| compound | symmetry | method | index of refraction | birefringence magnitude | experiment |
|---|---|---|---|---|---|
| monoclinic Na$_{5}$LuW$_{4}$O$_{16}$ | C2/m | LDA, of the electrons alone, at long wavelengths | 1.762 | 0.119 | - |
| orthorhombic sodium tellurate | Pbam | r²SCAN, of the electrons alone, at long wavelengths | 1.744 | 0.259 | - |
| KN3 | C2/m | r²SCAN, of the electrons alone, at long wavelengths | 1.556 | 0.391 | KN3 (I4/mcm): size of the birefringence 0.14 (at 589 nm, approximate value) |
| rhombohedral KYS$_{2}$ | R$\bar{3}$m | r²SCAN, of the electrons alone, at long wavelengths | 2.102 | 0.244 | - |
| rhombohedral Be$_{3}$ZnPo$_{4}$ | R3m | r²SCAN, of the electrons alone | 3.001 | 0.005 | - |
| rhombohedral TlBrO$_{3}$ | R3m | r²SCAN, of the electrons alone, at long wavelengths | 1.909 | 0.170 | - |
| monoclinic CaNbO$_{3}$(OH) | P2$_{1}$ | r²SCAN, of the electrons alone, at long wavelengths | 2.035 | 0.198 | - |
| LaScN2 | R-3m | r²SCAN, of the electrons alone, at long wavelengths | 3.505 | 0.224 | - |
| LiLa2CuO4 | P4/mmm | r²SCAN, of the electrons alone, at long wavelengths | 2.281 | 0.056 | - |
| Tl2HgSnS4 | I-42m | r²SCAN, of the electrons alone, at long wavelengths | 2.706 | 0.242 | - |
| ZrRuTe | F-43m | r²SCAN, of the electrons alone, at long wavelengths | 3.962 | 0.000 | - |
| cubic lutetium stannate | Fd$\bar{3}$m | r²SCAN, of the electrons alone, at long wavelengths | 2.016 | 0.000 | - |
| trigonal WTeO$_{6}$ | P312 | r²SCAN, of the electrons alone, at long wavelengths | 2.359 | 0.191 | - |
| orthorhombic Ra$_{2}$PbF$_{6}$ | Immm | r²SCAN, of the electrons alone, at long wavelengths | 1.600 | 0.005 | - |
| orthorhombic lithium metagermanate | Cmc2$_{1}$ | r²SCAN, of the electrons alone, at long wavelengths | 1.691 | 0.035 | refractive index 1.73 (orthorhombic, at 589 nm) |
| orthorhombic Nd$_{2}$TiO$_{5}$ | - | r²SCAN, of the electrons alone, at long wavelengths | 2.053 | 0.040 | - |
| AlRhO3 | P63/mmc | r²SCAN, of the electrons alone | 2.411 | 0.540 | - |
| LaIO4 | Pc | r²SCAN, of the electrons alone, at long wavelengths | 2.108 | 0.080 | - |
| Bi2HgSe2Cl4 | C2/m | PBEsol, of the electrons alone, at long wavelengths | 2.684 | 0.491 | - |
| MgGa2Te4 | I-42m | r²SCAN, of the electrons alone, at long wavelengths | 2.810 | 0.126 | - |
| orthorhombic TlAgSe | Pnma | r²SCAN, of the electrons alone, at long wavelengths | 3.622 | 0.250 | - |
| orthorhombic CsCeCuS$_{3}$ | Cmcm | r²SCAN, of the electrons alone | 2.596 | 0.908 | - |
| hexagonal NaSnP | P6$_{3}$mc | r²SCAN, of the electrons alone, at long wavelengths | 2.996 | 0.602 | - |
| orthorhombic BaTaNbO$_{6}$ | Pmc2$_{1}$ | r²SCAN, of the electrons alone, at long wavelengths | 2.165 | 0.222 | - |
| orthorhombic BiInMoO$_{6}$ | Pca2$_{1}$ | r²SCAN, of the electrons alone, at long wavelengths | 2.319 | 0.097 | - |
| trigonal tantalum dioxyfluoride | P3$_{1}$21 | r²SCAN, of the electrons alone, at long wavelengths | 1.928 | 0.070 | - |
| cubic cesium hexafluorosilicate | Fm$\bar{3}$m | r²SCAN, of the electrons alone, at long wavelengths | 1.403 | 0.000 | refractive index 1.38 (at 589.3 nm) |
| Li2BAsO4 | Cc | r²SCAN, of the electrons alone, at long wavelengths | 1.581 | 0.165 | - |
| orthorhombic CaLaGaO$_{4}$ | Cmc2$_{1}$ | r²SCAN, of the electrons alone, at long wavelengths | 2.047 | 0.047 | - |
| monoclinic Mg$_{2}$ZnAsP | P2/m | r²SCAN, of the electrons alone, at long wavelengths | 3.175 | 0.097 | - |
| KNO3 | Pmmn | r²SCAN, of the electrons alone, at long wavelengths | 1.522 | 0.215 | KNO3 (Pnma): refractive index 1.335 (at 589 nm, lower of two listed indices); KNO3 (niter, Pnma): size of the birefringence 0.172 (single crystal, at 589 nm) |
| LaTaSiO6 | P312 | r²SCAN, of the electrons alone, at long wavelengths | 1.973 | 0.078 | - |